According to the Wannier-Mott model (on r²SCAN's masses and permittivity), WMo2Se4S2 (space group Amm2) has a Wannier-Mott exciton radius of 8.4 Å and an excitonic binding energy E_B from the Mott–Wannier model of 0.101 eV.
At the r2SCAN level, PdCdSb (space group F-43m) shows a formation energy of -0.37 eV atom⁻¹.
According to r2SCAN, PbPoO3 (space group R3c) has a net magnetization of 0.00 μB/atom.
At the r2SCAN level, lutetium metaphosphate (LuP3O9) (space group C2221) shows a V/N of 12.3 A^3/atom. As measured, LuP3O9 (Cc) has a volume of 14.19 Å³/atom (293 K, diffraction).
At the r²SCAN+rVV10 level, HfCuSi2 (space group P4/nmm) shows a transport spin polarisation P_t (negative for minority spin) of 0.0 %, a √⟨v_F²⟩ of 5.84 10⁵ m/s, a smallest principal value of the plasma frequency tensor of 3.74 eV, a resistivity–mean free path product of 15.0 10⁻¹⁶ Ω m², a minimum ρλ over the transport axes of 13.2 10⁻¹⁶ Ω m² and a ρ_0λ along the worst transport axis of 20.6 10⁻¹⁶ Ω m².
According to PBEsol, LaRuN2 (space group P4/mmm) has an electron-phonon-coupling-weighted log-average phonon energy of 19.7 meV, a clean-limit London penetration depth of 42 nm, a clean-limit coherence length of 243 nm, a relative width of the superconducting gap distribution on the Fermi surface of 144 % and a product λ⟨ω²⟩ of EPC constant and mean square phonon frequency of 620 meV².
According to isotropic Eliashberg theory in PBEsol, LaThB2N2 (space group Amm2) has an isotropic Eliashberg T_c of 0.0 K.
According to HSE06+D3, copper monoiodide (CuI) (space group P-3m1) has a net magnetization of 0.00 μB/atom.
According to r²SCAN+D4, mercury(I) tungstate (Hg2WO4) (space group C2/c) has a conduction-band density of states effective mass of 1.88 m0, a smallest splitting between the lowest and next conduction bands near the conduction band minimum of 0.04 eV, an effective electron mass m_n* in the direction of lowest mass of 0.25 m0, a maximum directional electron effective mass of 3.31 m0, an energy of the next band above the CBM at the same k-point, relative to the CBM of 0.35 eV and a DOS effective mass m_d* for holes of 1.18 m0.
At the r²SCAN+rVV10 level, KNaTe2 (space group P63/mmc) shows a largest principal effective mass of holes of 1.27 m0, an energy separation to the next band at the valence band maximum of 0.00 eV, a smallest splitting between the lowest and next conduction bands near the conduction band minimum of 1.39 eV, a closest approach in energy of the top valence band to the next lower band around the VBM of 0.00 eV, a larger of the average electron and hole effective masses of 1.07 m0 and an electron vs. hole anisotropy contrast of 1.5.
At the phonons alone in r²SCAN, at 300 K level, Rb2K5ZnSn (space group P-6m2) shows an electron λ_mfp (300 K, r2SCAN) of 43.2 nm.
According to PBEsol, Ag2AlBS4 (space group I-4) has a net magnetization of 0.00 μB/atom.
According to r²SCAN, of the electrons alone, at long wavelengths, Sr2TiGeO6 (space group P4/mmm) has an index of refraction of 2.206 and a n_max − n_min of 0.041.
According to r²SCAN, for the best-conducting or the mean polarisation, Ba8Pd3 (space group R-3) has a lowest plasmon energy for the most conductive or the average polarisation of 7.53 eV.
According to r2SCAN, Li6Au3In2Sb (space group I-4m2) has a ρ of 7.94 g/cm^3, an E_compound − E_competing phases of 32 meV atom⁻¹, a cohesive energy per atom of 2.81 eV atom⁻¹ and a total density of states (TDOS) at E_F of 0.24 per eV per atom.
At the r²SCAN+rVV10 level, Si7AsH7 (space group Pm) shows a V/N of 14.8 A^3/atom.